First-principles data

Cs7Th6Cl31 [R-3, rhombohedral] | r2SCAN | E_f -2.47 eV per atom
CaLuAgTe3 [Imm2] | r2SCAN | crystal density 6.52 g cm⁻³ | cohesion energy 3.93 eV per atom
chrysoberyl-type beryllium chromite | r²SCAN+U | largest atomic magnetic moment 2.46 μ_B | J_s 0.00 T | ferromagnetic stabilization energy relative to the lowest competing magnetic order -13 meV per magnetic atom [expt.: ordered moment 1.55 μB (for Cr, 4.2 K, Cr I site)]
Li2Be6GeN6 [P-31m] | r2SCAN | magnetic moment 0.00 μ_B/atom
Ni3Ge [I4/mmm, tetragonal] | r2SCAN (remark: the magnetic order is undecided) | magnetic moment 0.17 μ_B/atom
Co3Ni2Rh [C2/m, monoclinic] | r²SCAN+rVV10 | magnetic moment 1.33 μ_B/atom
LaZn3As3 [P6_3/mmc, hexagonal] | HSE06 | calculated direct band gap 1.25 eV
magnesite (MgCO3) [R-3c] | HSE06 | calculated direct band gap 7.77 eV | crystal density 3.00 g cm⁻³ | energy relative to the most stable decomposition products -124 meV/atom [expt.: density 3.04 g/cm³ (298 K)]
BiSb3Te6 [R3m] | r²SCAN+D4 | calculated bandgap 0.45 eV [expt.: BiSb3Te6 (alloy, R-3m): band gap 0.17 eV (FTIR absorption edge)]
SiP2O7 [P21/c] | r2SCAN | crystal density 3.56 g cm⁻³ | energy relative to the most stable decomposition products 63 meV/atom | cohesion energy 5.58 eV per atom [expt.: density 3.046 g/cm³ (AIII, monoclinic, single crystal, X-ray density, X-ray diffraction)]
Mg2NiRu3Sn2 [R3m, rhombohedral] | r2SCAN | magnetic moment 0.00 μ_B/atom
Li2Ag4(CO3)3 [P1, triclinic] | r²SCAN+D4 | magnetic moment 0.00 μ_B/atom
CdGeSeBr2 [Cmcm, orthorhombic] | HSE06 | calculated bandgap 2.81 eV
CaMnZnGe2 [I-4m2, tetragonal] | r2SCAN | atomic volume 18.9 Å^3/atom
NaMnO2 (sodium manganese(III) oxide) [Cm, monoclinic] | r²SCAN+U | magnetic moment 0.00 μ_B/atom
LiTiOF3 [Pna21] | r2SCAN | magnetic moment 0.00 μ_B/atom